Within MACE-MPA-0+D3(BJ) (machine-learned potential), LiCd$_{2}$AlTe$_{4}$ (I$\bar{4}$2m, No. 121) is found to have a G$_{H}$ of 11.70 GPa, an E$_{VRH}$ of 31.46 GPa, an elastic constant C$_{11}$ of 41.84 GPa, an elastic constant C$_{12}$ of 27.55 GPa, an elastic constant C$_{13}$ of 30.73 GPa and an elastic constant C$_{33}$ of 43.03 GPa.

Within HISS, In$_{4}$GaAs$_{5}$ (I$\bar{4}$, No. 82) is found to have a calculated smallest direct gap of 0.962 eV and a harmonic average of the effective mass of holes over crystal directions of 0.113 m_e. In experiments on In0.8Ga0.2As (alloy, zinc blende, F-43m), the band gap is 0.55 eV (film, 77 K, photoluminescence).

Within PBEsol, MnFeCo$_{3}$Ni$_{3}$ (C2/m, No. 12) (fixed MnFePd$_{3}$Ni$_{3}$ cell) is found to have a mean NN distance of 2.597 Å and a mean distance d$_{avg}$ of the 12 nearest atoms from the Co site of 2.608 Å.

CaIrO$_{3}$ (P6$_{3}$22, No. 182) ((0001) plane strained biaxially by +0.5%) was studied in r2SCAN, where its density of electronic states g(E) within roughly 0.2 eV on either side of the Fermi level equals 0.546 states/eV per atom, its elastic strain energy equals 0.486 meV atom⁻¹ and its average in-plane stress (σ$_{xx}$ + σ$_{yy}$)/2 (tensile > 0) equals 0.906 GPa.

Within SevenNet-l3i5 (machine-learned potential), Sc2Ti2O7 (Fd-3m) is found to have an average volume per atom of 11.0 Å³ per atom.

Within HSE12, CuSnO$_{2}$ (C2/m, No. 12) ((010) plane strained biaxially by -4.5%, remaining dimensions unchanged) is found to have a calculated band gap E$_{g}$ of 2.31 eV.

Ge$_{4}$Si$_{3}$C (R3m, No. 160) ((11$\bar{2}$0) plane strained biaxially by +1.5%) was studied in GFN1-xTB (tight binding), where its density of electronic states g(E) within roughly 0.2 eV on either side of the Fermi level equals 0.115 states/eV per atom, its elastic strain energy equals 2.804 meV atom⁻¹ and its average in-plane stress (σ$_{xx}$ + σ$_{yy}$)/2 (tensile > 0) equals 1.449 GPa.

Within r2SCAN, RbIF (I4/mmm, No. 139) is found to have a calculated smallest direct gap of 1.902 eV.